Calculated properties

We ran PET-OMat-S (machine-learned potential) on Pt₅In in P-62m, hexagonal (remark: without LO-TO splitting) and found that its highest zone-center phonon is 173 cm-1.
We ran PET-OMat-S (machine-learned potential) on TiO in P-62m (+4.5% biaxial strain in the (0001) plane, other dimensions held) (remark: without LO-TO splitting) and found that its highest zone-center phonon is 485 cm-1.
We ran r2SCAN+D3(BJ) on Ba₂InO₃Br in P4/nmm, tetragonal ((001) biaxial strain, ε = +1%) (remark: without LO-TO splitting) and found that its highest zone-center phonon is 589 cm-1.
We ran PET-OMat-S (machine-learned potential) on Ni₃Zn₃Si in R-3m, rhombohedral (remark: without LO-TO splitting) and found that its highest zone-center phonon is 307 cm-1.
We ran HSEsol on NbGa3 in I4/mmm (+1.6% uniaxial strain along [001], other dimensions held) (remark: without LO-TO splitting) and found that its highest zone-center phonon is 257 cm-1.
When BaAu₂SiTe₃Se in Cm, monoclinic (lattice parameters set to BaAg₂SiTe₃Se values) is calculated with SevenNet-l3i5 (machine-learned potential) (remark: without LO-TO splitting), the highest zone-center phonon is 359 cm-1.
When Mg2CdZn2Se5 in R3m is calculated with GGA-PBEsol (remark: without LO-TO splitting), the highest zone-center phonon is 322 cm-1.
We ran GGA-PBEsol on SnPbGe₄S₂Te₄ in Cm, monoclinic ((001) biaxial strain, ε = +3%) (remark: without LO-TO splitting) and found that its highest zone-center phonon is 206 cm-1.
We ran PET-OMat-S (machine-learned potential) on AgAl₅ in P-3m1, trigonal (remark: without LO-TO splitting) and found that its highest zone-center phonon is 315 cm-1.
When Ti₃HfCu₂ in P4/mmm, tetragonal is calculated with PET-OMat-S (machine-learned potential) (remark: without LO-TO splitting), the highest zone-center phonon is 223 cm-1.
We ran GFN1-xTB (tight binding) on hexagonal close-packed Ir (remark: without LO-TO splitting) and found that its highest zone-center phonon is 104 cm-1.
When Li₂SnO₃ in Cmmm, orthorhombic is calculated with PET-OMat-S (machine-learned potential) (remark: without LO-TO splitting), the highest zone-center phonon is 594 cm-1.
When TaCo₂Sb₂ in P-3m1, trigonal is calculated with r²SCAN (remark: without LO-TO splitting), the highest zone-center phonon is 250 cm-1.
Experimentally, YNbO4 (M fergusonite (monoclinic), C2/c) has a highest zone-centre phonon of 815 cm⁻¹ (powder, Raman-active modes only, Raman spectroscopy). When YNbO₄ in P2/c, monoclinic is calculated with GGA-PBEsol (remark: without LO-TO splitting), the highest zone-center phonon is 793 cm-1.
We ran r²SCAN on Mg₂CdZn₃O₆ in P3m1, trigonal ((10-10) biaxial strain, ε = +1.6%) (remark: without LO-TO splitting) and found that its highest zone-center phonon is 623 cm-1.
We ran r²SCAN on Sc₃RhIn₂ in P4/mmm, tetragonal (remark: without LO-TO splitting) and found that its highest zone-center phonon is 257 cm-1.
When La₂AgF₈ in C2/m, monoclinic is calculated with PET-MAD-S 1.6 (machine-learned potential) (remark: without LO-TO splitting), the highest zone-center phonon is 452 cm-1.
When K₂HgSnTe₄ in I-42m, tetragonal is calculated with PET-OMAD-S (machine-learned potential) (remark: without LO-TO splitting), the highest zone-center phonon is 184 cm-1.
We ran GGA-PBEsol on TlPbTeI in R3m, rhombohedral (remark: without LO-TO splitting) and found that its highest zone-center phonon is 108 cm-1.
When MgHgSe₂ in I-42d, tetragonal (under uniaxial strain of +2% in the [001] direction) is calculated with HSE (remark: without LO-TO splitting), the highest zone-center phonon is 287 cm-1.
When CaAg2 in Imma (-3% biaxial strain in the (010) plane) is calculated with r²SCAN (remark: without LO-TO splitting), the highest zone-center phonon is 185 cm-1.
We ran r²SCAN on Ca₂ScS₃ in P-3m1, trigonal (remark: without LO-TO splitting) and found that its highest zone-center phonon is 321 cm-1.
When SrPbP in P4/nmm is calculated with PET-MAD-S 1.6 (machine-learned potential) (remark: without LO-TO splitting), the highest zone-center phonon is 311 cm-1.
When Ru₂PdAl₃ in Cmmm, orthorhombic is calculated with SevenNet-l3i5 (machine-learned potential) (remark: without LO-TO splitting), the highest zone-center phonon is 332 cm-1.
In the lab, GeTe (R3m) shows a highest zone-centre phonon of 140 cm⁻¹ (rhombohedral, A1 mode, Raman). When alpha-GeTe is calculated with MACE-MPA-0 (machine-learned potential) (remark: without LO-TO splitting), the highest zone-center phonon is 140 cm-1.
When ScW₂B₄ in Immm, orthorhombic is calculated with GGA-PBEsol (remark: without LO-TO splitting), the highest zone-center phonon is 740 cm-1.
We ran HSEsol on C38-type MnAlGe (remark: doubtful; without LO-TO splitting) and found that its highest zone-center phonon is 334 cm-1.
As measured, SrCO3 (Pnma) has a highest zone-centre phonon of 1546 cm⁻¹ (298 K, Raman spectroscopy). We ran SevenNet-0 (machine-learned potential) on SrCO₃ in Imm2, orthorhombic (remark: without LO-TO splitting) and found that its highest zone-center phonon is 1378 cm-1.
We ran rVV10 on TeSe₃O₈ in Ama2, orthorhombic (under uniaxial strain of -2% in the [010] direction) (remark: without LO-TO splitting) and found that its highest zone-center phonon is 834 cm-1.
When HfCu in P4/nmm, tetragonal is calculated with HISS (remark: without LO-TO splitting), the highest zone-center phonon is 179 cm-1.
We ran PET-MAD-S 1.6 (machine-learned potential) on Ta3Ti5 in P4/mmm (remark: without LO-TO splitting) and found that its highest zone-center phonon is 218 cm-1.
We ran r²SCAN on AgZn₃InS₅ in P1, triclinic (2 GPa) (remark: without LO-TO splitting) and found that its highest zone-center phonon is 358 cm-1.